Calculated properties

AgCuF3 in I4/mcm; r2SCAN meta-GGA; volume: 12 Å³/atom
Cl3 K1 Ti1 in Pnma; r2SCAN+rVV10; volume: 25 Å³/atom
Nb1 O3 Ra1 in P6₃/mmc; r2SCAN meta-GGA; volume: 15 Å³/atom
C4 Si1 V2 W3 in P6̄m2; DFT (PBE); volume: 11 Å³/atom
Eu2 O5 Ti1 in P2₁/m; r2SCAN meta-GGA; volume: 14 Å³/atom; vs measured: Eu2 O5 Ti1 (Pnma): volume 14.05 Å³/atom (diffraction)
Ni4 O5 in Cmcm; r2SCAN meta-GGA; volume: 9 Å³/atom
half-Heusler ScPdBi in F-43m; r2SCAN+rVV10; volume: 22 Å³/atom
Ni2 O6 Sr3 in R3̄c; HSE06 hybrid DFT; volume: 13 Å³/atom
Cd2 Pb1 Zr4 in Cmmm; r2SCAN meta-GGA; volume: 22 Å³/atom
F3 V1 in Pnma; r2SCAN+U+rVV10; volume: 12 Å³/atom; vs measured: F3 V1 (R-3c): volume 12.95 Å³/atom (diffraction)
O2 Rb2 Zn1 in Ibam; r2SCAN meta-GGA; volume: 19 Å³/atom; vs measured: O2 Rb2 Zn1 (P21/c): volume 21.15 Å³/atom (diffraction)
Ac3Bi2Sb in P-3m1; r2SCAN meta-GGA; volume: 41 Å³/atom
BaSnAs2 in I-42d, no spin; DFT (PBE); volume: 32 Å³/atom
Ca1 K1 P1 in P6̄m2, non-spin-polarized; r2SCAN meta-GGA; volume: 34 Å³/atom
MnPO₄·6H₂O in Cc; r2SCAN+U+rVV10; volume: 8 Å³/atom
Eu1 Ir5 P3 in Cmcm; DFT (PBE); volume: 16 Å³/atom